Simulation summary

Formula, Symmetry, System, Theory, Cell volume per atom [Å³ per atom], measured
tetragonal BaCaSn2O6, P4/mmm, -, rigid-ion Morse (force field), 13.5, -
orthorhombic CsGaTe2, Ama2, -, DFT (r2SCAN), 46.6, CsGaTe2 (C2/c): volume = 38.40 Å³/atom (diffraction)
rock-salt indium antimonide, -, under 1 GPa, DFT-PBEsol, 27.0, InSb (F-43m) at ambient pressure: volume = 34.12 Å³/atom (diffraction)
tetragonal Rh8CuNi, P4/mmm, under 8 GPa, SevenNet-0 (machine-learned potential), 13.4, -